DFT results

PBEsol predicts that trigonal AuNiSn$_2$ (P3m1) has a volume of 19.5 Å^3/atom.
Experiment gives GeSe (Pnma) at ambient pressure a volume of 22.91 Å³/atom (diffraction). WC predicts that rock-salt GeSe (Fm-3m) (at 2 GPa) has a volume of 21.0 Å^3/atom.
PBE+D3(BJ) predicts that hexagonal ordered Al$_{0.25}$Ga$_{0.75}$BNP (P-6m2) has a volume of 14.7 Å^3/atom.
optB88-vdW gives TiGaCl6 (R3) a volume of 23.0 Å^3/atom.
PBE predicts that CdHgS2 (P-4m2) has a volume of 26.5 Å^3/atom.
PBE+D3(BJ) predicts that CdI2-type MgBr$_2$ (P-3m1) has a volume of 26.3 Å^3/atom.
PBEsol+U predicts that Ag6SiMoO8 (R3) (remark: doubtful: it relaxed to a cell whose proportions differ from the given one's by over 8%) has a volume of 14.4 Å^3/atom.
Experiment gives unstrained ZnS (F-43m) a volume of 19.09 Å³/atom (diffraction). Stillinger-Weber (force field) gives zinc-blende ZnS (F-43m) (+0.8% uniaxial strain along [111]) a volume of 19.8 Å^3/atom.
PET-MAD-S 1.6 (machine-learned potential) predicts that trigonal Si$_3$Ge$_2$Sn (P3m1) ((0001) in-plane biaxial strain of +1%) has a volume of 23.6 Å^3/atom.
As measured, BAs (F-43m) has a volume of 13.63 Å³/atom (diffraction). r2SCAN gives cubic BAs (F-43m) a volume of 13.7 Å^3/atom.
PET-OMat-S (machine-learned potential) gives monoclinic SnGe$_2$SiS$_5$ (Cm) a volume of 22.5 Å^3/atom.
PBE gives Co3Ag2Cu (P3m1) a volume of 13.5 Å^3/atom.
PBEsol predicts that Hf2NbN3 (I4/mmm) has a volume of 11.1 Å^3/atom.
r2SCAN predicts that tetragonal HfSn$_3$O$_8$ (P-42m) has a volume of 11.3 Å^3/atom.
PBEsol predicts that Ga5Al2SbAs6 (R3m) (at 2 GPa) has a volume of 23.0 Å^3/atom.
Measurements on NaBiO3 (R-3) find a volume of 14.31 Å³/atom (diffraction). PBEsol gives ilmenite NaBiO3 (R-3) a volume of 14.5 Å^3/atom.
GFN1-xTB (tight binding) predicts that trigonal NbWS$_3$Se (P3m1) (remark: doubtful: it relaxed to a cell whose proportions differ from the given one's by over 8%) has a volume of 17.0 Å^3/atom.
When SiO2 (P3121) is measured, the volume is 12.62 Å³/atom (diffraction). MACE-MPA-0 (machine-learned potential) predicts that monoclinic SiO$_2$ (C2/m) has a volume of 9.3 Å^3/atom.
Measurements on unstrained HfN (Fm-3m) find a volume of 11.53 Å³/atom (diffraction). SevenNet-l3i5 (machine-learned potential) gives rock-salt HfN (Fm-3m) (+1% biaxial strain in the (001) plane) a volume of 11.8 Å^3/atom.
GFN1-xTB (tight binding) gives orthorhombic ordered Zr$_{0.25}$Ti$_{0.75}$N (Cmmm) a volume of 9.3 Å^3/atom.
Experimentally, ScN (Fm-3m) has a volume of 11.46 Å³/atom (diffraction). PBE predicts that hexagonal ScN (P6$_3$/mmc) (P-3m1 before relaxation) has a volume of 11.6 Å^3/atom.
MACE-MPA-0+D3(BJ) (machine-learned potential) gives monoclinic SnPtS$_2$Se$_2$ (Pm) a volume of 21.8 Å^3/atom.
Experimentally, unstrained TiO2 (P42/mnm) has a volume of 10.38 Å³/atom (diffraction). LDA gives rutile TiO$_2$ (P4$_2$/mnm) ((100) in-plane biaxial strain of -1.5%) a volume of 10.0 Å^3/atom.
r2SCAN+rVV10 gives ZnSiN2 (P-6m2) a volume of 11.7 Å^3/atom.
PET-MAD-S 1.6 (machine-learned potential) gives rhombohedral ScBN$_2$ (R3m) a volume of 10.1 Å^3/atom.
PBEsol gives orthorhombic Ba$_2$SrZr$_3$O$_9$ (Cmmm) (under 20 GPa pressure) a volume of 13.2 Å^3/atom.
PBE+D3(BJ) predicts that trigonal ordered In$_{0.25}$Ga$_{0.75}$Se$_{0.75}$S$_{0.25}$ (P3m1) ((0001) in-plane biaxial strain of +1.6%) has a volume of 25.2 Å^3/atom.
PBE+D3(BJ) gives trigonal ordered MoS$_{0.5}$Se$_{1.5}$ (P-3m1) (P-3m1 chemical order, 5% hetero-pairs) a volume of 19.1 Å^3/atom.
PET-OMat-S+D3(BJ) (machine-learned potential) predicts that rhombohedral CdInAlO$_4$ (R3m) has a volume of 12.5 Å^3/atom.
In the lab, Mg2SiO4 (Pnma) at ambient pressure shows a volume of 10.37 Å³/atom (295 K, diffraction). rigid-ion Morse (force field) predicts that olivine Mg$_2$SiO$_4$ (under 1.5 GPa pressure) has a volume of 10.5 Å^3/atom.
PBEsol gives cubic Zr$_3$CrN$_4$ (Pm-3m) a volume of 11.3 Å^3/atom.
Measurements on unstrained TiFe2 (P63/mmc) find a volume of 13.00 Å³/atom (diffraction). EAM (force field) gives C14 Laves phase TiFe$_2$ (P6$_3$/mmc) ((11-20) in-plane biaxial strain of +2%) a volume of 13.6 Å^3/atom.